Computed values

orthorhombic CaTi$_{2}$O$_{4}$ (calcium titanium oxide) (Cmcm)
functional: GFN1-xTB (tight binding)
volume: 7.5 Å³/atom
lab value: volume 10.87 Å³/atom (diffraction)

monoclinic intermetallic Co$_{2}$Ag$_{2}$Al$_{3}$ (Cm), -1% uniaxial strain parallel to [001]
functional: PBE
longest distance from Ag to its first shell of neighbours: 3.373 Å
mean transverse strain: 0.301 %

rhombohedral CuZnSn$_{2}$O$_{6}$ (copper zinc tin oxide) (R3)
functional: PBE+D3
magnetic moment: 0.10 μB/atom

CsCl-type lithium auride (Pm$\bar{3}$m)
functional: PBEsol
density of states within about 0.2 eV of the Fermi level: 0.241 states/eV per atom

ScSbSe2Te, sheet
functional: r2SCAN+D3(BJ)
lowest optical phonon at the zone centre (negative if imaginary): 47.84 cm⁻¹

monoclinic ordered SnPbSe$_{0.5}$Te$_{1.5}$ (Pm)
functional: rev-vdW-DF2
calculated smallest direct gap: 0.512 eV

orthorhombic ordered Mg$_{0.25}$Cd$_{0.5}$Zn$_{0.25}$Se (Amm2)
functional: PBEsol
formation energy: -0.74 eV/atom

wurtzite gallium mononitride, constrained to the AlN lattice
functional: LDA
calculated smallest direct gap: 2.699 eV
lab value: unstrained GaN (2H, P63mc): band gap 3.5 eV (2 K, gap at Gamma)

tetragonal In$_{2}$GaP$_{3}$ (indium gallium phosphide) (I$\bar{4}$m2), (110) plane strained biaxially by -3%
functional: PET-MAD-S 1.6 (machine-learned potential)
volume: 23.1 Å³/atom

ZrOs2 (P63/mmc), -1.2% biaxial strain in the (0001) plane
functional: r2SCAN
strain normal to the (0001) plane: 1.179 %

CoPtAl2 (P4/mmm)
functional: PBE
density of states within about 0.2 eV of the Fermi level: 0.361 states/eV per atom
mean Fermi velocity: 5.961 10⁵ m/s

tetragonal W$_{4}$N$_{3}$ (tungsten nitride) (I4/mmm), at a pressure of 8 GPa
functional: r2SCAN
change in volume: -2.144 %

orthorhombic intermetallic Au$_{2}$CuInSn$_{4}$ (Pmn2$_{1}$), at a pressure of 1 GPa
functional: PBEsol
lattice constant a: 4.418 Å
lattice constant b: 10.71 Å
lattice constant c: 7.657 Å
density: 9.603 g/cm³
mean distance to the nearest neighbour: 2.720 Å
shortest distance from Sn to its first shell of neighbours: 2.752 Å

orthorhombic ordered In$_{0.5}$Ga$_{0.5}$Te (Pmn2$_{1}$)
functional: rSCAN
remark: doubtful: it includes the strain energy of another functional's geometry
formation energy: -0.29 eV/atom

trigonal ordered Mg$_{0.5}$Cd$_{0.5}$Se (P3m1)
functional: PBEsol
hole mass (harmonic mean over directions): 0.344 m_e
shear modulus (Hill average): 14.52 GPa
Young's modulus (Hill average): 39.68 GPa
elastic constant C11: 70.58 GPa
elastic constant C12: 42.47 GPa

hexagonal WHfC$_{2}$ (tungsten hafnium carbide) (P$\bar{6}$m2)
functional: SCAN
remark: doubtful: it includes the strain energy of another functional's geometry
formation energy: -0.33 eV/atom

trigonal Ta$_{2}$MoC$_{3}$ (tantalum molybdenum carbide) (P$\bar{3}$m1)
functional: r2SCAN
calculated band gap: 0.00 eV

monoclinic ordered Cd$_{0.2}$Zn$_{0.8}$O (Cm)
functional: MACE-MPA-0 (machine-learned potential)
remark: without LO-TO splitting
highest zone-center phonon: 511 cm-1

ZrTi6N7 (R-3m)
functional: PET-OMAD-S (machine-learned potential)
bulk modulus: 268 GPa

cubic yttrium platinum bismuth (YPtBi) (F$\bar{4}$3m)
functional: MACE-MPA-0 (machine-learned potential)
shear modulus (Hill average): 34.70 GPa
Young's modulus (Hill average): 91.78 GPa
elastic constant C11: 135.2 GPa
elastic constant C12: 61.69 GPa
elastic constant C44: 33.39 GPa
Poisson's ratio (Hill average): 0.323

rhombohedral ScInGa$_{2}$O$_{6}$ (scandium indium gallium oxide) (R3), (0001) plane strained biaxially by -1.5%
functional: LDA
calculated band gap: 2.91 eV

trigonal ordered Sn$_{0.5}$Ge$_{0.5}$S$_{2}$ (P3m1)
functional: PBE
electron effective mass: 0.39 m_e

Cs2TaNbO6 (P4/mmm)
functional: MACE-MPA-0+D3(BJ) (machine-learned potential)
volume: 14.2 Å³/atom

PbHf2W2S6 (P4/mmm)
functional: PBEsol
volume: 19.2 Å³/atom

L10 FeNi (P4/mmm)
functional: PBEsol
magnetic moment: 1.63 μB/atom
lab value: FeNi (alloy, Fm-3m): saturation moment per atom 1.64 μB (magnetic induction)

rhombohedral Li$_{2}$BiNbO$_{6}$ (lithium bismuth niobium oxide) (R3)
functional: PBE
remark: doubtful
hole mass (harmonic mean over directions): 2.187 m_e

cubic ordered GaSb$_{0.25}$P$_{0.75}$ (P$\bar{4}$3m)
functional: PBE
volume: 23.0 Å³/atom

orthorhombic Nd$_{2}$Mn$_{5}$B$_{4}$ (neodymium manganese boride) (Pbam)
functional: PBE
lattice constant a: 8.865 Å
lattice constant b: 9.799 Å
lattice constant c: 3.032 Å

cubic rubidium nickel trifluoride (RbNiF$_{3}$) (Pm$\bar{3}$m)
functional: PBEsol+U
magnetic moment: 0.00 μB/atom
lab value: RbNiF3 (6H hexagonal perovskite, P63/mmc): saturation moment per atom 0.152 μB (4.2 K)

rhombohedral ordered RuGe$_{0.75}$Si$_{0.25}$ (R3)
functional: LAK
remark: doubtful: the gap is so narrow that the bands may be inverted
electron effective mass: 1.34 m_e

ScSi2NbO8 (I-4m2), +1.2% biaxial strain in the (001) plane
functional: r2SCAN
calculated smallest direct gap: 3.324 eV

PbSbAsO6 (P312), +2% biaxial strain in the (0001) plane, other dimensions held
functional: PBE
calculated smallest direct gap: 2.124 eV